K2CaFeO4 (I-4) by r²SCAN+rVV10 -> mass per unit volume 3.08 g/cm³, E_coh 4.57 eV atom⁻¹
PbCu3O4 (Imma) by DFT-r2SCAN -> maximum altermagnetic spin splitting 0.16 eV, avg. altermagnetic splitting ΔE_avg 0.020 eV, energy gain of the most stable altermagnetic configuration over the lowest non-altermagnetic one 3.8 meV per magnetic atom
Co3Mn (Pm-3m, no. 221) by DFT-r2SCAN -> maximum on-site magnetic moment 3.49 μB, volume magnetization μ_0M 2.24 T, abs((N_↑ − N_↓)/(N_↑ + N_↓)) at E_F 61 %, energetic preference for ferromagnetism over the lowest-lying alternative ordering 95 meV per magnetic atom; vs experiment: Co0.75Mn0.25 (alloy, Fm-3m): ordered moment = 0.6 μB (for Co, average moment), saturation moment per atom = 0.5 μB (magnetisation)
Cl2NbSSe (Cm, no. 8) by r²SCAN+rVV10 -> ΔH_f -1.22 eV atom⁻¹
half-Heusler BiHoPt by DFT-PBE -> atomic volume 25.3 Å3/atom
FeSSb (P21/c, no. 14) by G0W0 from r²SCAN (with r²SCAN's spin-orbit coupling added) -> theoretical minimum direct band gap (G0W0+SOC) 0.97 eV, theoretical difference between the direct and fundamental band gaps (G0W0+SOC) 0.07 eV
EuLa3O4Se2 (P3m1, no. 156) by DFT-r2SCAN -> mass per unit volume 6.47 g/cm³, energy above the convex hull of competing phases 12 meV atom⁻¹, E_coh 6.27 eV atom⁻¹, D(E_F) 0.45 per eV per atom
Li2Se3Sn (R-3, no. 148) by r²SCAN+rVV10 -> net magnetic moment μ 0.00 μB/atom
IrSiZr (Pnma, no. 62) by DFT-PBE -> net magnetic moment μ 0.00 μB/atom
CsTcO4 (cesium pertechnetate) (I41/a, no. 88) by DFT-PBE -> mass per unit volume 3.58 g/cm³, energy above the convex hull of competing phases -267 meV atom⁻¹, E_coh 5.14 eV atom⁻¹
PdSe4SnTl2 (I4/mcm, no. 140) by DFT-r2SCAN -> mass per unit volume 7.04 g/cm³, energy above the convex hull of competing phases 10 meV atom⁻¹, E_coh 3.17 eV atom⁻¹
AlH8O8P (I-4c2, no. 120) by r²SCAN+rVV10 -> net magnetic moment μ 0.00 μB/atom
Fe2Rb4S5 (P-1, no. 2) by DFT-PBE -> maximum on-site magnetic moment 2.99 μB, volume magnetization μ_0M 0.00 T, energetic preference for ferromagnetism over the lowest-lying alternative ordering -421 meV per magnetic atom
ScFeGa4Al (P4/mmm) by DFT-r2SCAN -> mass per unit volume 5.94 g/cm³, energy above the convex hull of competing phases 29 meV atom⁻¹, E_coh 3.73 eV atom⁻¹, D(E_F) 0.26 per eV per atom
LuThTeBr5 (Pm) by DFT-HSE06 -> theoretical band gap 2.27 eV
MnFeF4 (I41md) by r²SCAN+rVV10 -> atomic volume 12.4 Å3/atom